Computed values

Task: estimate the DFT-r2SCAN result for PuSi (Pnma, #62).
Answer: volume 22.1 Å³ per atom
Measurements on PuSi (Pnma) find a volume of 21.85 Å³/atom (diffraction).

Task: estimate the DFT-r2SCAN result for Sr2Cr2O5 (Pmmm, #47) (ferromagnetic (001) sheets with alternating magnetization).
Answer: volume 12.7 Å³ per atom

Task: estimate the GFN1-xTB (tight binding) result for Cu7Ag (P-6m2, #187).
Answer: volume 14.6 Å³ per atom

Task: estimate the MACE-MPA-0 (machine-learned potential) result for RhSn2 (I4/mcm) (-1% biaxial strain in the (110) plane).
Answer: volume 19.9 Å³ per atom
As measured, unstrained RhSn2 (I4/mcm) has a volume of 19.37 Å³/atom (diffraction).

Q: What does MACE-MPA-0+D3(BJ) (machine-learned potential) give for In6AlP5Sb2 (R3m, #160) ((0001) plane strained biaxially by -1.2%)?
A: The volume is 26.9 Å³ per atom.

Task: estimate the MACE-MPA-0+D3(BJ) (machine-learned potential) result for Ba3Ga3Si2SbO14 (P321, #150).
Answer: volume 14.4 Å³ per atom

Task: estimate the DFT-PBEsol result for Cu5PtNi2 (I4/mmm, #139).
Answer: volume 11.6 Å³ per atom

Task: estimate the DFT-HSE06 result for VCoGe (I4mm, #107).
Answer: volume 12.0 Å³ per atom